Compound; Symmetry; Case; Functional; Remark; Result; lab value
Zr2SSe2Te; Cm, #8; -0.5% uniaxial strain along [010]; GAM; -; density of states within about 0.2 eV of the Fermi level 0.103 states/eV per atom; -
K2AsF5; I4mm; -; DFT (PBEsol); -; bulk modulus 20 GPa; -
Cd5SeTe4; R3m; -2% biaxial strain in the (0001) plane; Stillinger-Weber (force field); -; lowest optical phonon at the zone centre (negative if imaginary) 30.92 cm⁻¹; -
Hf3Pt2; P-3m1; -; MS-B86bl; -; volume 20.6 Å³/atom; -
MgHg3SeTe3; R3m; +0.8% biaxial strain in the (0001) plane; hybrid DFT (HSE06); -; "computed smallest direct gap 0.222 eV; energy relative to the unstrained cell 0.998 meV/atom; mean in-plane stress, positive in tension 0.594 GPa"; -
Hf3LiAl2; P4/mmm; -; DFT (PBEsol); -; density of states within about 0.2 eV of the Fermi level 0.765 states/eV per atom; -
Ga11Al; Cm, #8; -; DFT (r2SCAN); -; "mean distance from Ga to its 6 nearest neighbours 2.629 Å; mean distance from Al to its 6 nearest neighbours 2.612 Å"; -
ZrPd2O6; P-31m; -; DFT-LDA; doubtful; mean electron mass 0.82 m_e; -
ZnAgRbO2; I4mm, #107; -; N12; -; "density of states within about 0.2 eV of the Fermi level 0.095 states/eV per atom; shear modulus (Hill average) 8.99 GPa; Young's modulus (Hill average) 24.99 GPa; elastic constant C11 60.19 GPa; elastic constant C12 30.60 GPa; elastic constant C13 16.36 GPa"; -
Ga3NiPt2Zr3; P-62m, #189; -; PET-OMat-S (machine-learned potential); without LO-TO splitting; top optical phonon 231 cm-1; -
GaIn3Sb4; Pmm2, #25; -; DFT (PBEsol); -; "shear modulus (Hill average) 21.67 GPa; Young's modulus (Hill average) 55.92 GPa; Poisson's ratio (Hill average) 0.290; Vickers hardness (empirical estimate) 3.272 GPa; longitudinal speed of sound in a polycrystal 3.601 km/s; transverse speed of sound in a polycrystal 1.957 km/s"; -
TlBiS2; R-3m; at 0.5 GPa; DFT (PBEsol); -; volume 25.9 Å³/atom; TlBiS2 (R-3m) at ambient pressure: volume = 26.59 Å³/atom (295 K, diffraction)
Au2Tl2Se3S; Amm2, #38; +2.4% uniaxial strain along [010]; DFT (r2SCAN); -; "longest distance from S to its first shell of neighbours 2.392 Å; mean transverse strain -0.604 %"; -
Sc6BCSn2; Fm-3m, #225; -; DFT (r2SCAN); -; "longitudinal speed of sound in a polycrystal 6.740 km/s; transverse speed of sound in a polycrystal 4.241 km/s; elastic Debye temperature 517.8 K"; -
Al4PdIr; C2/m, #12; -; r²SCAN+SOC; -; density of states within about 0.2 eV of the Fermi level 0.212 states/eV per atom; -
SnCdCu2SeS3; Cm, #8; -; DFT (PBEsol); -; "transverse speed of sound in a polycrystal 2.172 km/s; elastic Debye temperature 261.5 K"; -